First-principles data

According to PBEsol, NaAg3ZrSe4 (#215) has an elastic tensor component C44 of 6.89 GPa, a ν (Hill average) of 0.370, an isotropic aggregate VP of 3.099 km/s, a S-wave velocity of the polycrystalline material of 1.407 km/s and an elastic Debye temperature θD of 157.8 K. At the AM05 level, RhAl (rhodium aluminide) (#131) shows a mean atomic volume of 13.9 A^3/atom. At the PBEsol level, MgNi2Zn3 (P6/mmm) shows a bulk modulus B of 115 GPa. According to rVV10, rhombohedral zinc indium sulfide (#160) (biaxially strained by +1% in the (0001) plane) has a lowest zone-center optical phonon frequency (negative if imaginary) of 31.41 1/cm. According to PBEsol, NbRuNiCu (#47) has an enthalpy of formation of -0.17 eV per atom. According to DD-RSH-CAM, tetragonal SrTiO3 (I4/mcm) (+1.2% shear strain between [110] and [001]) has a calculated lowest direct band-gap energy E_dir of 4.424 eV. In the lab, unstrained SrTiO3 (perovskite, I4/mcm) shows a band gap of 3.26 eV (single crystal, 3 K, optical absorption). At the PBEsol level, TiNiSi4 (#166) shows a ρ(300 K) of 30.7 μΩ·cm. At the LDA level, TaWIr10 (#12) shows a density of states within about 0.4 eV of the Fermi energy of 0.650 states/eV per atom.